compound  symmetry  theory  bulk modulus B_0 [GPa]  experimental value
Sc4Sb3Te  Cmmm  r2SCAN+rVV10  72  -
wolframite-type MgWO4  -  r2SCAN+rVV10  155  bulk modulus 144 GPa (single crystal, high-pressure single-crystal diffraction of Macavei and Schulz)
InNb2O6  C2/m, #12  r²SCAN  84  -
Ca2P2Se6  R-3, #148  r2SCAN+rVV10  24  -
quadruple perovskite LaMn3Cr4O12  -  r²SCAN  221  -
RaSb2O6  Cmcm, #63  r²SCAN  135  -
Tl5Sb10As3S22  P1, #1  r2SCAN+rVV10  24  -
Cu2ZnSiSe3S  Cm  r2SCAN+rVV10  79  -
Ti2GaGe3  Amm2, #38  r²SCAN  119  -
ZnInGaTe4  I-4, #82  r2SCAN+rVV10  35  -
chalcopyrite LiGaTe2  I-42d  r2SCAN+rVV10  32  -
Rh7B3  P63mc  r²SCAN  258  -
anti-Ruddlesden-Popper Sr4Sb2O  I4/mmm, #139  r2SCAN+rVV10  47  -
zinc-blende AlAs  F-43m  GGA-PBEsol  72  bulk modulus 77 GPa (zincblende)
Zr5C4O  R-3m, #166  r²SCAN  219  -
La5Te4I  R-3m  r2SCAN+rVV10  58  -